Simulation summary

Calculations on vacancy-ordered double perovskite Rb2SnCl6 (at a pressure of 2 GPa) with PBEsol+D3(BJ) yield a theoretical direct band gap of 2.241 eV. Experiment gives Rb2SnCl6 (Fm-3m) at ambient pressure an optical gap of 4.42 eV (powder, diffuse reflectance).
With HSE06@PBE, we obtain for GaBNP (space group P3m1, trigonal) ((0001) plane strained biaxially by +3.6%) a theoretical direct band gap of 1.087 eV.
Calculations on BeTe (space group F-43m) (at 1.5 GPa) with HSEsol yield a theoretical direct band gap of 4.451 eV. Experimentally, BeTe (zinc blende, F-43m) at ambient pressure has a smallest direct gap of 4.1 eV (300 K, optical reflection).
Calculations on GeSi3 (space group P3m1, trigonal) with GW (G₀W₀@PBE) yield a theoretical direct band gap of 1.218 eV.